Computed values

Calculations on LaNiSb2 [P4/nmm] with r²SCAN yield an average volume per atom of 24.6 Å^3/atom.

With r2SCAN+rVV10, we obtain for IrTe [P6_3/mmc] an average volume per atom of 20.1 Å^3/atom. As measured, IrTe (P63/mmc) has a volume of 18.09 Å³/atom (diffraction).

With r2SCAN+rVV10, we obtain for RhAsO [P213] an average volume per atom of 13.2 Å^3/atom.

With r²SCAN, we obtain for K2Lu3Zn6Ge4 [P-3m1] an average volume per atom of 22.1 Å^3/atom.

With HSE, we obtain for KAsO2 [Ama2] an average volume per atom of 18.3 Å^3/atom. When KAsO2 (Pbcm) is measured, the volume is 18.03 Å³/atom (diffraction).

Calculations on BeAs2 [C2221] with r²SCAN yield an average volume per atom of 20.5 Å^3/atom.

With r2SCAN+rVV10, we obtain for MgCN2 [I-42d] an average volume per atom of 7.6 Å^3/atom.

With r2SCAN+rVV10, we obtain for CaSiN2 [Pna21] an average volume per atom of 12.3 Å^3/atom. As measured, CaSiN2 (Pbca) has a volume of 12.11 Å³/atom (150 K, diffraction).

Calculations on Pd6TlTe2 [I4mm] with r2SCAN+rVV10 yield an average volume per atom of 18.9 Å^3/atom.

With r2SCAN+rVV10, we obtain for Sc2HfSe4 [P21/m] an average volume per atom of 22.1 Å^3/atom.

With r2SCAN+rVV10, we obtain for K2LiAlP2 [Ibam] an average volume per atom of 22.6 Å^3/atom.

Calculations on Ra2BeF6 [Fm-3m] with r²SCAN yield an average volume per atom of 14.8 Å^3/atom.